DFT results

LiAlSe2 (Pna21) by DD-r2SCANH with spin-orbit coupling -> calculated band gap 4.96 eV; vs experiment: band gap 3.6 eV (powder, optical band gap)
YTaN$_2$ (Pnma), dilute solid solution of fluorine by r²SCAN -> E$_{sol}$(F_N) -2.86 eV, solution energy of F on the N site at saturation 2.59 eV, ΔV per F-for-N substitution 0.7 Å³
T2-MgAl2C2 (P-3m1) by r²SCAN -> net magnetization 0.00 Bohr magnetons per atom
CoGa$_2$Al$_6$ (P$\bar{6}$2m) by r²SCAN -> compression modulus 87 GPa
NiGa$_2$ (Fm$\bar{3}$m) by r²SCAN -> crystallographic density D$_x$ 7.39 g cm⁻³, cohesive energy of the solid 3.76 eV per atom, density of states at the Fermi level 0.391 per eV per atom
ZnAu$_2$O$_4$(001) slab (I4$_1$/amd) by PBEsol -> surface energy 0.38 J/m2
BaMg$_6$O(PO$_4$)$_4$(10$\bar{1}$4) slab (R$\bar{3}$m) by r²SCAN (remark: perhaps lowered by a distortion) -> surface energy 0.78 J/m2
HfTiN2 (C2/m) by r²SCAN -> compression modulus 268 GPa
Sc$_4$SeS$_4$ (I4/m) by r²SCAN -> G-modulus 56 GPa, E 137 GPa
Na$_2$Pd$_3$O$_4$ (Immm) by G0W0 from r2SCAN -> G0W0-corrected r2SCAN minimum direct band gap 1.48 eV, E$_g$,dir − E$_g$ (G0W0 on r2SCAN) 0.00 eV
Ge$_2$SiSe$_6$(132) slab (Ibam) by r2SCAN+rVV10 (remark: the crystal distorts in a learned potential) -> χ (semilocal DFT) 4.50 eV, semi-local DFT ionization potential (IP) 5.67 eV
TiPt$_2$(110) slab (Immm) by BEEF-vdW, on RPBE's structures -> CO adsorption energy (BEEF-vdW) -1.27 eV